When α-BIBO is calculated with r²SCAN, the volume is 11.4 Å³/atom. As measured, it has a volume of 11.13 Å³/atom (diffraction). We ran optB86b-vdW on cubic Laves phase GdRh2 and found that its volume is 17.7 Å³/atom. When the Zr-Ag compound Zr2Ag (I4/mmm, no. 139) is calculated with HSE, the volume is 21.5 Å³/atom. Experimentally, it has a volume of 21.08 Å³/atom (diffraction). We ran optB86b-vdW on orthorhombic germanium disulphide (Fdd2, no. 43) and found that its volume is 25.4 Å³/atom. Experimentally, it has a volume of 24.82 Å³/atom (diffraction). We ran PBE+D3 on rhombohedral chromic bromide (remark: D3 may have made this false) and found that its volume is 26.1 Å³/atom. In the lab, CrBr3 (R-3) shows a volume of 25.74 Å³/atom (diffraction). When monoclinic digallium trisulfide (Cc, no. 9) is calculated with optB86b-vdW, the volume is 21.7 Å³/atom. In the lab, it shows a volume of 21.34 Å³/atom (294 K, diffraction). When SbSeI (Pnma) is calculated with r2SCAN-L, the volume is 34.0 Å³/atom. Measurements on SbSeI (Pnma) find a volume of 31.15 Å³/atom (diffraction). We ran rVV10 on PbCuAsS3 (Pmn21) and found that its volume is 23.5 Å³/atom. Measurements on PbCuAsS3 (Pmn21) find a volume of 22.44 Å³/atom (diffraction). When tellurium(IV) iodide (I41/amd, no. 141) is calculated with MS2, the volume is 45.9 Å³/atom. We ran BLYP on the vanadium germanide V5Ge3 (I4/mcm, no. 140) and found that its volume is 14.5 Å³/atom. When V5Ge3 (P63/mcm) is measured, the volume is 14.23 Å³/atom (diffraction). We ran LAK on the Hf-Sn compound Hf5Sn3 (P63/mcm, no. 193) and found that its volume is 22.6 Å³/atom. Experimentally, it has a volume of 21.79 Å³/atom (diffraction). When the Sc-Cu compound ScCu2 (I4/mmm, no. 139) is calculated with B3LYP, the volume is 15.7 Å³/atom. We ran GGA-PBEsol on KVO3 (Pbcm) and found that its volume is 15.6 Å³/atom. In the lab, it shows a volume of 15.87 Å³/atom (diffraction). When the Ho-Au compound HoAu2 (I4/mmm, no. 139) is calculated with B3LYP, the volume is 21.7 Å³/atom. In experiments on HoAu2 (I4/mmm), the volume is 20.15 Å³/atom (diffraction). We ran GGA-PBEsol on Y3Fe5O12 garnet and found that its volume is 11.5 Å³/atom. Experiment gives it a volume of 11.85 Å³/atom (diffraction). We ran revPBE on potassium hexaboride (Pm-3m, no. 221) and found that its volume is 11.0 Å³/atom. We ran vdW-DF2 on CoTiO3 (R-3) and found that its volume is 11.0 Å³/atom. Measurements on CoTiO3 (R-3) find a volume of 10.31 Å³/atom (diffraction). We ran HSE06+D3 on hcp yttrium (P63/mmc, no. 194) and found that its volume is 31.8 Å³/atom. Measurements on it find a volume of 33.01 Å³/atom (diffraction). We ran r2SCANh on CsCl-type GdRh and found that its volume is 20.6 Å³/atom. Experimentally, it has a volume of 20.27 Å³/atom (diffraction). When K2EuSiSe5 (P21/c, no. 14) is calculated with HSEsol, the volume is 27.9 Å³/atom. When it is measured, the volume is 28.44 Å³/atom (171 K, diffraction). We ran optB86b-vdW on AuGa2 (Fm-3m) and found that its volume is 19.5 Å³/atom. Experiment gives it a volume of 18.57 Å³/atom (diffraction). We ran LAK on half-Heusler yttrium platinum antimonide and found that its volume is 24.7 Å³/atom. When it is measured, the volume is 23.05 Å³/atom (diffraction). We ran B3LYP on osmium (P63/mmc, no. 194) and found that its volume is 14.4 Å³/atom. In experiments on it, the volume is 13.98 Å³/atom (diffraction). When skutterudite CoAs3 (Im-3) is calculated with revPBE, the volume is 17.9 Å³/atom. Experimentally, CoAs3 (Im-3) has a volume of 17.26 Å³/atom (diffraction). We ran GGA-PBE on Ba4Ge3S9Cl2 (P63) and found that its volume is 29.3 Å³/atom. Experiment gives it a volume of 27.96 Å³/atom (293 K, diffraction). We ran revPBE on c-Zr3N4 (I-43d) and found that its volume is 11.3 Å³/atom. As measured, Zr3N4 (I-43d) has a volume of 10.94 Å³/atom (diffraction). When the La-Os compound LaOs2 (P63/mmc, no. 194) is calculated with vdW-DF-cx, the volume is 18.8 Å³/atom. When LaOs2 (Fd-3m) is measured, the volume is 19.29 Å³/atom (diffraction). We ran r2SCAN+D4 on C15 TaCo2 (Fd-3m, no. 227) and found that its volume is 12.8 Å³/atom. In experiments on TaCo2 (Fd-3m), the volume is 12.59 Å³/atom (diffraction). We ran revPBE on alpha-strontium metasilicate (C2/c, no. 15) and found that its volume is 15.8 Å³/atom. Experimentally, it has a volume of 14.87 Å³/atom (293 K, diffraction). We ran GGA-PBEsol on ZrCl3 (P63/mcm) and found that its volume is 29.4 Å³/atom. Measurements on ZrCl3 (C2/m) find a volume of 40.84 Å³/atom (diffraction). We ran SCAN on the zirconium tin sulfide ZrSnS3 (Pnma, no. 62) and found that its volume is 24.6 Å³/atom. In the lab, it shows a volume of 23.63 Å³/atom (295 K, diffraction). We ran AM05 on cubic perovskite barium metatitanate and found that its volume is 12.6 Å³/atom. As measured, it has a volume of 12.86 Å³/atom (diffraction).